We ran mBJ on O1-NiO2 (-1.6% uniaxial strain along [1-100]) and found that its computed E_g (direct) is 2.591 eV. When tetragonal Mg2K2PAs (#99) is calculated with DFT-HSE06, the computed E_g (direct) is 2.261 eV. We ran SG4 on monoclinic NaK3S4O10 (#6) and found that its computed E_g (direct) is 3.373 eV. We ran HISS on rhombohedral Sn5SSe3Te (#160) (+0.75% uniaxial strain along [0001]) and found that its computed E_g (direct) is 0.462 eV, its E_strained − E_unstrained is 0.089 meV atom⁻¹ and its uniaxial stress (tension positive) is 0.128 GPa. We ran DFT-PBEsol on trigonal B4P2AsSb (#156) and found that its computed E_g (direct) is 1.315 eV. When MgCdHg4Te6 (P3m1) (+1.5% biaxial strain in the (0001) plane, other dimensions held) is calculated with DFT-HSE06, the computed E_g (direct) is 0.340 eV, the E_strained − E_unstrained is 4.547 meV atom⁻¹ and the avg. in-plane stress (+ = tension) is 1.391 GPa. We ran DFT-PBEsol on triclinic Zn2GeSiSbP3 (#1) and found that its computed E_g (direct) is 0.809 eV. We ran DFT (LDA) on monoclinic Sr4O2SBr2 (#12) and found that its computed E_g (direct) is 2.203 eV. We ran DFT-r2SCAN on Mg2PbS3 (P-3m1) (+2% biaxial strain in the (0001) plane) and found that its computed E_g (direct) is 2.178 eV. When cubic Zn3BeTe4 (#215) is calculated with DFT-PBEsol, the computed E_g (direct) is 1.771 eV. We ran DFT-HSE06 on cubic AlIrHfSr (#216) and found that its computed E_g (direct) is 1.849 eV and its median ħω of optical transitions is 3.011 eV. We ran DFT-r2SCAN on monoclinic InGaK2O4 (#10) and found that its computed E_g (direct) is 3.282 eV. We ran DFT-HSE06 on orthorhombic PbCd4S3Se2 (#44) and found that its computed E_g (direct) is 2.502 eV. When orthorhombic HgMg3O4 (#47) is calculated with SCAN0, the computed E_g (direct) is 3.785 eV. We ran DFT-HSE06 on MgZn5S6 (P3m1) and found that its computed E_g (direct) is 3.449 eV. When monoclinic InCdCsBr2Cl4 (#5) (on the lattice of CsZnInBr2Cl4) is calculated with DD-r2SCANH, the computed E_g (direct) is 6.464 eV. When monoclinic AlLuO3 (#11) is calculated with DD-RSH-CAM+SOC, the computed E_g (direct) is 7.465 eV. We ran DFT-HSE06 on cubic TaInSr2O6 (#225) (on the lattice of Sr2FeTaO6) and found that its computed E_g (direct) is 6.302 eV. When unstrained TaInSr2O6 (P21/c) is measured, the band gap is 3.84 eV (powder, diffuse reflectance). We ran vdW-DF2 on low quartz (SiO2) (at 1.5 GPa) and found that its computed E_g (direct) is 5.862 eV. Measurements on SiO2 (P42/mnm) at ambient pressure find an optical gap of 8.75 eV (single crystal, 290 K, optical absorption threshold). When trigonal IrPbRbH6 (#156) is calculated with rMGGAC, the computed E_g (direct) is 2.715 eV. We ran rev-vdW-DF2 on monoclinic SnPdS4 (#12) and found that its computed E_g (direct) is 0.877 eV. When SrSnS2 (R-3m) (on the lattice of SrPbS2) is calculated with DFT-HSE06, the computed E_g (direct) is 1.951 eV. We ran HSE12s on tetradymite-type Sb2SeTe2 (#166) and found that its computed E_g (direct) is 0.303 eV. In the lab, it shows a band gap of 0.34 eV (296 K, optical transmission). When trigonal Al3ScN4 (#156) is calculated with DD-RSH-CAM, the computed E_g (direct) is 5.045 eV. When orthorhombic TeO2 (#43) is calculated with DFT-HSE06, the computed E_g (direct) is 5.273 eV. As measured, TeO2 (alpha-TeO2 (paratellurite), P41212) has a smallest direct gap of 3.79 eV (powder, diffuse reflectance spectroscopy). When rhombohedral InCdPSe (#160) is calculated with DFT-HSE06, the computed E_g (direct) is 1.327 eV. We ran DFT-PBEsol on SnGe2SiS8 (P-4) and found that its computed E_g (direct) is 2.288 eV. When monoclinic InScAlN3 (#10) is calculated with DFT-HSE06, the computed E_g (direct) is 2.851 eV. We ran r2SCAN0 on BeZn3Se4 (Pm) and found that its computed E_g (direct) is 3.950 eV. We ran HISS on ScAlN2 (Cm) (on the lattice of ScGaN2) and found that its computed E_g (direct) is 4.670 eV. We ran DFT-HSE06 on trigonal AlGa2ScN4 (#156) (-4.5% biaxial strain in the (0001) plane, other dimensions held) and found that its computed E_g (direct) is 4.231 eV. We ran DFT-r2SCAN on stannite-type CdCu2GeTe4 (+0.8% uniaxial strain along [001]) (remark: doubtful: the gap is so narrow that the bands may be crossed or inverted) and found that its computed E_g (direct) is 0.141 eV.